DFT results

* Ag24(AsO4)7(PO4) in R3: hybrid DFT (HSE06) E_form -0.73 eV atom⁻¹
* NbLi3O4 in Pnma, orthorhombic: DFT (r2SCAN) energy gain on self-trapping of an excess electron 1.03 eV, energy of the self-trapped electron level below the conduction band edge 2.26 eV, depth of the self-trapped electron level on Nb 2.26 eV
* CuBS2 in P21/c, monoclinic: r2SCAN+rVV10 E_form -0.34 eV atom⁻¹
* LaK2Sb3O10 in P23, cubic: DFT (r2SCAN) volume per atom 14.0 Å³/atom
* Pt4Co5Mn in C2, monoclinic, (11-1) facet: DFT (r2SCAN) surface energy 1.89 J/m²
* Sn4B2O11 in P-1, triclinic: hybrid DFT (HSE06) calculated minimum direct energy gap 3.15 eV, calculated Eg^SOC 3.03 eV
* In2GaN3 in Cc: DFT (r2SCAN) volume per atom 14.1 Å³/atom
* InAlTe2 in P63mc: r2SCAN+rVV10 mass density 4.95 g/cc, decomposition energy (negative if stable) 22 meV atom⁻¹, cohesion energy 3.28 eV atom⁻¹
* Na3SbO in Cmc21: r2SCAN+rVV10 shear modulus of elasticity 16 GPa, elastic modulus 40 GPa
* TiTm2O5 in Pnma, orthorhombic: DFT (r2SCAN) volume per atom 12.8 Å³/atom
* Ca2SnO4 in Pbam: DFT (r2SCAN) r2SCAN electronic dielectric constant 3.66
* CsCl-type RuV: DFT (r2SCAN) volume per atom 13.4 Å³/atom [experiment: volume 13.37 Å³/atom (diffraction)]